cubic Mn4N (Pm-3m) was studied in WC (remark: doubtful), where its net magnetic moment μ equals 0.3 μB per atom. As measured, it has a saturation moment per atom of 0.22 μB.